Computed values

Task: estimate the DFT-LDA result for LaY (space group P-6m2) (at 2 GPa).
Answer: mean atomic volume 29.9 Å^3/atom

Task: estimate the r²SCAN result for Ba2TiSnO6 (space group P4/mmm) (+3% biaxial strain in the (001) plane).
Answer: a-axis lattice constant 4.196 Å, c 7.966 Å, volumetric mass density 6.359 g cm⁻³, average nearest-neighbor distance ⟨d<sub>NN</sub>⟩ 2.192 Å, d<sub>min</sub>(O–first shell) 1.921 Å and longest O–neighbour distance in the first coordination sphere 2.098 Å

Task: estimate the GGA-PBEsol result for MgZnTe2 (space group P-4m2).
Answer: formation energy -0.59 eV per atom

Q: What does GGA-PBEsol give for Ba<sub>2</sub>ZrSnO<sub>6</sub> (space group P4/mmm, No. 123) (under biaxial strain of +0.5% in the (001) plane)?
A: The ε<sub>zz</sub> (z normal to the (001) plane) is -0.278 %.

Q: What does r²SCAN give for NaLaHf<sub>2</sub>O<sub>6</sub> (space group Fm-3m, No. 225) (under 12 GPa)?
A: The mean atomic volume is 12.9 Å^3/atom.

Task: estimate the HSE06@PBE result for MgCd5S3Se3 (space group P3m1) (-1.5% biaxial strain in the (0001) plane).
Answer: computed energy gap 1.60 eV

Task: estimate the GGA-PBE result for wurtzite silicon carbide (under biaxial strain of -2% in the (0001) plane).
Answer: E<sub>strained</sub> − E<sub>unstrained</sub> 16.37 meV per atom and average in-plane stress (tensile positive) -12.72 GPa

Task: estimate the MACE-MPA-0 (machine-learned potential) result for Nb<sub>5</sub>Te<sub>4</sub> (space group I4/m, No. 87).
Answer: mean atomic volume 21.7 Å^3/atom
In experiments on it, the volume is 21.63 Å³/atom (diffraction).

Q: What does GGA-PBE give for TaP (tantalum phosphide) (space group P-6m2, No. 187) (under 2.5 GPa)?
A: The mean atomic volume is 15.8 Å^3/atom.

Task: estimate the GGA-PBEsol result for ordered Cd<sub>0.5</sub>Zn<sub>0.5</sub>S (space group P3m1, No. 156).
Answer: volumetric mass density 4.577 g cm⁻³, average nearest-neighbor distance ⟨d<sub>NN</sub>⟩ 2.390 Å, a-axis lattice constant 3.938 Å, c 13.07 Å and average distance from the S site to its 4 nearest neighbors 2.428 Å

Task: estimate the SCAN result for Mo6C5 (space group C2/m) (remark: doubtful: it includes the strain energy of another functional's geometry).
Answer: formation energy 0.06 eV per atom

Q: What does GGA-PBE give for LaNi2BiSi (space group I4mm)?
A: The mean atomic volume is 19.6 Å^3/atom.

Q: What does GGA-PBE give for ZnCd2Se2Te (space group P3m1)?
A: The B<sub>0</sub> is 44 GPa.

Q: What does PBEsol+U give for ordered Cd<sub>0.5</sub>Zn<sub>0.5</sub>O (space group P3m1, No. 156) (under biaxial strain of +0.75% in the (10-10) plane) (remark: doubtful: the gap is so narrow that the bands may be crossed or inverted)?
A: The computed min. direct gap is 0.056 eV.

Task: estimate the PBE+SOC result for rock-salt RbI (space group Fm-3m).
Answer: m<sub>h</sub>* (harmonic average over directions) 1.036 mₑ

Task: estimate the AM05 result for Sr<sub>2</sub>MnBiO<sub>6</sub> (space group Fm-3m, No. 225).
Answer: DOS near E<sub>F</sub> (about ±0.2 eV) 0.144 states/eV per atom, spin polarization ratio near the Fermi energy -1.46 % and largest local magnetic moment (spin contribution) 2.802 μ_B

Q: What does PBE+D3(BJ) give for 2H-WSe2 (space group P63/mmc) (-4.5% biaxial strain in the (0001) plane)?
A: The ε<sub>s</sub> is 13.8.
As measured, unstrained WSe2 (P63/mmc) has a static permittivity of 16 (in the basal plane).

Task: estimate the GGA-PBEsol result for In5Sb4As (space group R3m) (+1.5% uniaxial strain along [0001]).
Answer: DOS near E<sub>F</sub> (about ±0.2 eV) 0.034 states/eV per atom, E<sub>strained</sub> − E<sub>unstrained</sub> 1.581 meV per atom and axial stress under uniaxial loading (tensile positive) 1.047 GPa

Task: estimate the revPBE result for HfCrC (space group P3m1).
Answer: formation energy -0.28 eV per atom

Task: estimate the PBE+D3(BJ) result for NaAgSe (space group P4/nmm, No. 129).
Answer: lowest ω<sub>opt</sub>(Γ) (< 0 if imaginary) 44.36 cm^-1

Q: What does WC give for Ag<sub>3</sub>Sn (space group P-6m2, No. 187) (under 10 GPa)?
A: The DOS near E<sub>F</sub> (about ±0.2 eV) is 0.257 states/eV per atom and the average Fermi velocity is 12.41 10⁵ m/s.

Task: estimate the r²SCAN result for Hf<sub>2</sub>ZrNbO<sub>8</sub> (space group P-4m2, No. 115) ([110] axis strained uniaxially by +0.75%).
Answer: a-axis lattice constant 3.578 Å, c 10.29 Å, volumetric mass density 8.435 g cm⁻³, average nearest-neighbor distance ⟨d<sub>NN</sub>⟩ 2.055 Å, d<sub>min</sub>(Zr–first shell) 2.069 Å and longest Zr–neighbour distance in the first coordination sphere 2.069 Å

Task: estimate the DFT-LDA result for Ag5CuSb2 (space group Pmm2) (remark: doubtful: it includes the strain energy of another functional's geometry).
Answer: formation energy 0.13 eV per atom

Q: What does GGA-PBE give for TiVGe<sub>4</sub> (space group F222, No. 22) (+1.6% [100] uniaxial strain, lateral dimensions fixed)?
A: The average nearest-neighbor distance ⟨d<sub>NN</sub>⟩ is 2.615 Å, the d<sub>min</sub>(Ti–first shell) is 2.612 Å and the longest Ti–neighbour distance in the first coordination sphere is 2.912 Å.